Crystal & Symmetry & System & Theory & Remark & Highest zone-center phonon frequency [cm⁻¹] & lab value \\
\hline
InCuS2 & P3m1 & - & SevenNet-0+D3(BJ) (machine-learned potential) & without LO-TO splitting & 321 & InCuS2 (I-42d): highest zone-centre phonon = 328 cm⁻¹ (infrared spectroscopy) \\
tetragonal Nb$_2$CuSb$_3$ & P$\bar{4}$m2, No. 115 & uniaxial strain ∥ [001]: +0.75% & r²SCAN & without LO-TO splitting & 219 & - \\
trigonal Cd$_2$MgS$_2$Te & P3m1, No. 156 & ε$_{biax}$ = +3% in the (0001) plane & SevenNet-l3i5 (machine-learned potential) & without LO-TO splitting & 274 & - \\
tetragonal CoBa$_3$N$_2$O & P4/mmm, No. 123 & - & GGA-PBEsol & without LO-TO splitting & 787 & - \\
rhombohedral Al$_4$CdP$_4$S & R3m, No. 160 & - & MACE-MPA-0 (machine-learned potential) & without LO-TO splitting & 432 & - \\
orthorhombic PtSrO$_3$ & Imma, No. 74 & - & MACE-MPA-0 (machine-learned potential) & without LO-TO splitting & 517 & - \\
theta-alumina & - & ε$_{biax}$ = +2% in the (001) plane & GGA-PBEsol & without LO-TO splitting & 807 & unstrained Al2O3 (corundum, R-3c): highest zone-centre phonon = 751 cm⁻¹ (ceramic, Raman backscattering) \\
trigonal ordered Rb$_{0.5}$K$_{0.5}$CuSe & P$\bar{3}$m1, No. 164 & - & PET-OMat-S+D3(BJ) (machine-learned potential) & without LO-TO splitting & 195 & - \\
tetragonal InCuSiSe$_4$ & I$\bar{4}$, No. 82 & - & GGA-PBEsol & without LO-TO splitting & 411 & - \\
orthorhombic Mo$_2$Ti & Cmmm, No. 65 & - & GGA-PBEsol & without LO-TO splitting & 282 & - \\
tetragonal GaAgZr$_4$ & I422, No. 97 & - & PET-OMat-S (machine-learned potential) & without LO-TO splitting & 232 & - \\
cubic PdPtHfY & F$\bar{4}$3m, No. 216 & - & vdW-DF2 & without LO-TO splitting & 158 & - \\